{"compound": "Zr2FePt3", "space_group": "R-3m, no. 166", "system": "shear strain of +3.6% between the [0001] and [1-100] directions", "method": "MACE-MPA-0 (machine-learned potential)", "strain energy E_s [meV per atom]": 4.573, "shear stress σ_s [GPa]": 2.378}
{"compound": "ordered PbS0.2Te0.8", "space_group": "I4/mmm, no. 139", "method": "GFN1-xTB (tight binding)", "remark": "without LO-TO splitting", "highest phonon wavenumber at q = 0 (without LO–TO splitting) [cm^-1]": 263}
{"compound": "wurtzite GaN", "space_group": "P63mc", "method": "RPBE", "Θ_D (elastic) [K]": 583.4, "experiment": "Debye temperature = 653 K (single crystal, from elastic constants, average of measured single-crystal elastic constants)"}
{"compound": "HgMn6VO12", "space_group": "P-1, no. 2", "method": "PBE+U", "lattice parameter a [Å]": 6.518, "lattice parameter b [Å]": 6.532, "c-axis length [Å]": 6.553}
{"compound": "Cd4SnSiO8", "space_group": "F-43m, no. 216", "method": "PBE+D3", "volume [A^3/atom]": 13.3}
{"compound": "SmCo2Al3", "space_group": "P6/mmm, no. 191", "method": "DFT (PBEsol)", "remark": "doubtful: the run may have ended in a false, metastable or unconverged electronic or spin state", "density of electronic states g(E) within roughly 0.2 eV on either side of the Fermi level [states/eV per atom]": 2.488, "spin polarization near E_F [%]": 73.54}
{"compound": "VAl2Ge", "space_group": "P4/mmm, no. 123", "method": "DFT (LDA)", "density of electronic states g(E) within roughly 0.2 eV on either side of the Fermi level [states/eV per atom]": 0.774, "average band velocity magnitude at E_F [10⁵ m/s]": 3.264, "spin polarization near E_F [%]": 16.00, "maximum local spin moment [μ_B]": 0.863}
{"compound": "ScSi3", "space_group": "Pm-3m, no. 221", "system": "same cell size and shape as ScGa3", "method": "DFT (PBE)", "polycrystalline longitudinal elastic wave velocity v_l [km s⁻¹]": 5.423, "aggregate shear-wave velocity V_S [km s⁻¹]": 2.889, "Θ_D (elastic) [K]": 369.7}